Simulation summary

When tetragonal ordered WGe₀.₂Si₁.₈ [I4mm, No. 107] is calculated with PET-MAD-S 1.6 (machine-learned potential), the bulk elastic modulus is 200 GPa.

We ran PBEsol on monoclinic Rh₃Sn₄ [C2/m, No. 12] and found that its bulk elastic modulus is 126 GPa.

We ran PBEsol on orthorhombic Hf₃Pd₂NiGaAl₂ [Amm2, No. 38] and found that its bulk elastic modulus is 157 GPa.

We ran vdW-DF-cx on tetragonal ordered Hf₀.₅Ti₀.₅O₂ [I4₁md, No. 109] and found that its bulk elastic modulus is 223 GPa. Experiment gives Hf0.5Ti0.5O2 (columbite-type (alpha-PbO2), disordered cations, Pbcn) a bulk modulus of 147 GPa (ceramic, 300 K, high-pressure x-ray diffraction).

We ran PBEsol on orthorhombic In₄AlP₂Sb₃ [Imm2, No. 44] and found that its bulk elastic modulus is 53 GPa.

We ran MACE-MPA-0 (machine-learned potential) on Fe2CoPt3 [P4/mmm] and found that its bulk elastic modulus is 218 GPa.

We ran PBEsol on monoclinic ordered Pt₅In₂.₅Ga₀.₅ [P2/m, No. 10] and found that its bulk elastic modulus is 194 GPa.

When tetragonal W₂S₅O [I4/mmm, No. 139] is calculated with PET-OMAD-S (machine-learned potential), the bulk elastic modulus is 117 GPa.

We ran PBEsol on trigonal Sc₂ZrN₃ [P-3m1, No. 164] and found that its bulk elastic modulus is 231 GPa.

We ran PBEsol on La5RuTe4 [I4/m] and found that its bulk elastic modulus is 55 GPa.

We ran SevenNet-l3i5 (machine-learned potential) on tetragonal MnFe₆Ni₇ [P4/mmm, No. 123] and found that its bulk elastic modulus is 208 GPa.

When orthorhombic Ni₃AgCu₄ [Pmm2, No. 25] is calculated with r2SCAN, the bulk elastic modulus is 169 GPa.

When CdAlSbSe [R3m] is calculated with PBEsol, the bulk elastic modulus is 52 GPa.

When Ga3AlBAs5 [Imm2] is calculated with MACE-MPA-0+D3(BJ) (machine-learned potential), the bulk elastic modulus is 77 GPa.

We ran MACE-MPA-0 (machine-learned potential) on trigonal BaIrSbO₆ [P312, No. 149] and found that its bulk elastic modulus is 82 GPa.

When MgIrAgIn [F-43m] is calculated with PET-OMAD-S (machine-learned potential), the bulk elastic modulus is 124 GPa.

When hexagonal NiPdSi [P-62m, No. 189] is calculated with r2SCAN, the bulk elastic modulus is 191 GPa.

We ran PBEsol on tetragonal CsK₂Br₃ [I4/mmm, No. 139] and found that its bulk elastic modulus is 14 GPa.

We ran PBEsol on orthorhombic Ti₄Fe₂As₃ [Amm2, No. 38] and found that its bulk elastic modulus is 168 GPa.

We ran SevenNet-0 (machine-learned potential) on cubic Mo₃Sb [Pm-3n, No. 223] and found that its bulk elastic modulus is 205 GPa.

We ran MACE-MPA-0 (machine-learned potential) on monoclinic Co₃Ni₂AgAl₁₅ [Cm, No. 8] and found that its bulk elastic modulus is 100 GPa.

When tetragonal Zr₃Fe₂Au [P4/mmm, No. 123] is calculated with MACE-MPA-0 (machine-learned potential), the bulk elastic modulus is 134 GPa.

When orthorhombic ordered Na₀.₂₅Li₀.₇₅S [C222, No. 21] is calculated with MACE-MPA-0 (machine-learned potential), the bulk elastic modulus is 29 GPa.

We ran MACE-MPA-0 (machine-learned potential) on orthorhombic Ta₂Nb₂Ir₅ [Immm, No. 71] and found that its bulk elastic modulus is 270 GPa.

When hexagonal Ca₂Zn₃Al [P6₃/mmc, No. 194] is calculated with PET-MAD-S 1.6 (machine-learned potential), the bulk elastic modulus is 51 GPa.

We ran r2SCAN on orthorhombic Sc₂ZrNiCu₂Ga₃ [Amm2, No. 38] and found that its bulk elastic modulus is 121 GPa.

When orthorhombic Hf₃TiPt₆Ni₆ [Fmm2, No. 42] is calculated with MACE-MPA-0 (machine-learned potential), the bulk elastic modulus is 217 GPa.

When rhombohedral BaNiSn₂ [R-3m, No. 166] is calculated with PET-OMat-S (machine-learned potential), the bulk elastic modulus is 48 GPa.

When tetragonal FePd₃ [I4/mmm, No. 139] is calculated with PET-OMat-S (machine-learned potential), the bulk elastic modulus is 138 GPa. As measured, FePd3 (atomically ordered cubic (Cu3Au type), Pm-3m) has a bulk modulus of 183 GPa (high-pressure powder neutron diffraction).

We ran SOGGA11 on monoclinic Ca₆SeTe₂S₃ [C2, No. 5] and found that its bulk elastic modulus is 43 GPa.

When monoclinic Cd₅SSeTe₃ [Cm, No. 8] is calculated with Stillinger-Weber (force field), the bulk elastic modulus is 48 GPa.

We ran PBEsol on Zr3C2N [P-3m1] and found that its bulk elastic modulus is 246 GPa.